First-principles data

revPBE+D3 gives hexagonal BaSn5 intermetallic (P6/mmm, #191) a volume of 28.8 Å³ per atom.
optB88-vdW predicts that orthorhombic barium gadolinium indium selenide Ba2GdInSe5 (Cmc21, #36) has a lattice constant a of 4.313 Å, a lattice constant b of 18.947 Å and a lattice constant c of 13.355 Å. Measurements on it find a = 4.269, b = 18.79, c = 13.269 Å (153 K, diffraction, on the paper's own axes).
B3LYP predicts that Mn2Al3Si3O11(OH)3 (P21/m) has an energy of formation of -2.62 eV per atom.
vdW-DF3-opt2 gives Pr3Ga3Ge2O10S3 (P-62c) a volume of 15.6 Å³ per atom.